Measurements on Pd3Zr (P63/mmc) find a = 5.612, c = 9.232 Å (D0_24). We ran HSE06+D3 on Ni3Ti-type Pd3Zr and found that its lattice constant a is 5.543 Å and its lattice constant c is 9.117 Å.
Experimentally, LuPrSe3 (Cmcm) has a = 4.005, b = 12.996, c = 9.865 Å (single crystal, 193 K, single-crystal X-ray diffraction, on the paper's own axes). When orthorhombic LuPrSe3 (space group No. 63) is calculated with revPBE, the lattice constant a is 4.077 Å, the lattice constant b is 13.284 Å and the lattice constant c is 10.071 Å.
Experimentally, HgIn2Se4 (I-4) has a = 5.764, c = 11.8 Å. When HgIn2Se4 (space group I-4) is calculated with rev-vdW-DF2, the lattice constant a is 5.901 Å and the lattice constant c is 11.659 Å.
Experiment gives AlSmO3 (Pnma) a = 5.29, b = 7.474, c = 5.291 Å (diffraction, on the paper's own axes). When AlSmO3 perovskite is calculated with r²SCAN0, the lattice constant a is 5.260 Å, the lattice constant b is 7.424 Å and the lattice constant c is 5.256 Å.
When alpha-ZnLiPO4 is calculated with HSEsol, the lattice constant a is 17.163 Å, the lattice constant b is 9.696 Å, the lattice constant c is 17.041 Å and the cell angle β is 111.00 degrees.
When CaO (Fm-3m) is measured, a = 4.811 Å (rock salt, single crystal, 297 K, X-ray diffraction). When lime (CaO) is calculated with revTPSS, the lattice constant a is 4.806 Å.
When monoclinic GdNO5H2 (space group No. 4) is calculated with RPBE (remark: it relaxed far from the starting structure), the lattice constant a is 6.645 Å, the lattice constant b is 3.840 Å, the lattice constant c is 8.372 Å and the cell angle β is 94.79 degrees.
Measurements on VInO4 (Cmcm) find a = 5.758, b = 8.53, c = 6.587 Å (powder X-ray diffraction, on the paper's own axes). We ran vdW-DF3-opt2 on orthorhombic VInO4 (space group No. 63) and found that its lattice constant a is 5.774 Å, its lattice constant b is 8.517 Å and its lattice constant c is 6.653 Å.